In experiments on Sb (Fm-3m), the volume is 24.49 Å³/atom (diffraction).
Q: What does rSCAN give for fcc antimony?
A: The atomic volume is 27.3 Å³/atom.

Task: estimate the PBEsol result for Al₂PAs [R3m, no. 160] ((0001) plane strained biaxially by +3.6%).
Answer: static k value 11.6

Task: estimate the PET-OMAD-S (machine-learned potential) result for Ag₂Bi [P6/mmm, no. 191].
Answer: atomic volume 21.3 Å³/atom

Task: estimate the PET-OMat-S (machine-learned potential) result for Sb₆Al₂N₇P [Cm, no. 8].
Answer: bulk elastic modulus 65 GPa

Q: What does MEAM (force field) give for CoCu [C2/m] (-0.8% uniaxial strain along [100])?
A: The atomic volume is 11.6 Å³/atom.

Task: estimate the GLLB-SC result for MgCdS₂ [R3̄m, no. 166] (uniaxially strained by -1.6% along [112̄0]) (remark: doubtful).
Answer: electron band mass 0.33 m_e

Q: What does PBEsol give for Al₈C₃Sn₃ [C2/m, no. 12] (pressurized to 2.5 GPa)?
A: The longest Sn–X distance (X = first-shell neighbor) is 3.232 angstrom and the volume change is -3.096 %.

Q: What does r²SCAN give for HgZnSb [P4/nmm, no. 129]?
A: The atomic volume is 25.9 Å³/atom.

Q: What does PET-MAD-S 1.6 (machine-learned potential) give for NaSnIBr2 [P4/mmm]?
A: The atomic volume is 41.0 Å³/atom.

Q: What does PBEsol give for CoPd₃Ge₂Si₂ [Pm, no. 6] (pressurized to 6 GPa)?
A: The DOS near E_F (about ±0.2 eV) is 0.284 states/eV per atom.

Q: What does PBE+D3(BJ) give for HfTiPtSe₆ [P3m1, no. 156]?
A: The atomic volume is 21.8 Å³/atom.

Task: estimate the LDA+U result for LiCr₂InF₈ [I422, no. 97] ((001) plane strained biaxially by -1.2%).
Answer: highest spin moment of any atom 3.768 μB

Q: What does r²SCAN give for Ti₂MoRu₃Si₃ [Amm2, no. 38]?
A: The atomic volume is 14.1 Å³/atom.

Task: estimate the PBE result for YInN₂ [P4/mmm, no. 123] (pressurized to 3 GPa).
Answer: bulk elastic modulus 164 GPa

Task: estimate the PBEsol result for MgZnO2 [C2/m] (remark: doubtful: it relaxed to a cell whose proportions differ from the given one's by over 8%).
Answer: atomic volume 9.5 Å³/atom

Q: What does PBEsol give for GeInSbS₄ [I4̄m2, no. 119]?
A: The DOS near E_F (about ±0.2 eV) is 0.109 states/eV per atom.

Q: What does BLYP give for WMoO₆ [P4mm, no. 99] (uniaxially strained by +0.8% along [100])?
A: The strain energy is 0.605 meV per atom and the stress along the uniaxial loading direction (positive for tension) is 1.658 GPa.

Q: What does PBE give for GeSi₂C₃ [P3m1, no. 156] (at the lattice parameters of PbSi₂C₃)?
A: The bulk elastic modulus is 90 GPa.

Q: What does PBE give for ZrSi₂O₆ [C222, no. 21] ((001) plane strained biaxially by +2.4%)?
A: The atomic volume is 17.7 Å³/atom.

Q: What does PBEsol give for ZrHf₃Si₂Ge₂ [Pm, no. 6]?
A: The average distance from the Hf site to its 7 nearest neighbors is 2.771 angstrom.

Q: What does SCAN give for a two-dimensional crystal of Nb₂HfMoS₄Se₄ (remark: doubtful)?
A: The electron affinity χ is 5.70 eV.

Task: estimate the PBEsol result for alpha-titanium ((0001) plane strained biaxially by +2.4%).
Answer: wavenumber of the lowest-lying optical phonon at the Brillouin zone centre (negative if imaginary) 135.3 cm^-1

Q: What does PBE give for Nb₃VCN₃ [Pmm2, no. 25] (under uniaxial strain of +2% in the [010] direction, other dimensions fixed)?
A: The calculated band gap E_g is 0.00 eV.

Q: What does PBE give for Pb2ZrTiO6 [Pmm2] (+2% uniaxial strain along [001])?
A: The atomic volume is 14.5 Å³/atom.

Task: estimate the GFN1-xTB (tight binding) result for GeSi₃C₆ [Cm, no. 8] (remark: doubtful: it relaxed to a cell whose proportions differ from the given one's by over 8%).
Answer: atomic volume 10.5 Å³/atom

Q: What does r²SCAN give for FePtPdNi [Pmmm]?
A: The magnetic moment per atom is 1.27 μB per atom.

Task: estimate the PBEsol result for TiMoC [P3m1, no. 156].
Answer: ab-plane ρ × λ 19.55 10⁻¹⁶ Ω m² and ρ × λ parallel to the c axis 18.05 10⁻¹⁶ Ω m²

Task: estimate the PET-MAD-S 1.6+D3(BJ) (machine-learned potential) result for CdTeMoO₆ [P4̄2₁m, no. 113] (+2% (001) biaxial strain, out-of-plane dimension fixed).
Answer: wavenumber of the lowest-lying optical phonon at the Brillouin zone centre (negative if imaginary) 40.84 cm^-1

Task: estimate the PBEsol result for Zr10Al3Sb3 [P-62m].
Answer: DOS near E_F (about ±0.4 eV) 0.655 states/eV per atom

Q: What does LAK give for FeCo7 [Cmm2]?
A: The magnetic moment per atom is 1.91 μB per atom.

Q: What does PBE give for marcasite iron(II) disulfide ((001) plane strained biaxially by +2%)?
A: The calculated E_g (direct) is 1.011 eV.

Task: estimate the PBEsol result for ilmenite zinc metastannate.
Answer: atomic volume 11.4 Å³/atom